DFT results

| Crystal | Space group | Theory | Calculated minimum direct band gap [eV] | experiment |
|---|---|---|---|---|
| Ba2SbBr | R-3m | HSE06 | 1.57 | - |
| vacancy-ordered double perovskite Cs2HfCl6 | - | HSE06 | 5.53 | optical gap = 5.6 eV (powder, photoluminescence excitation maximum of the intrinsic 375 nm emission) |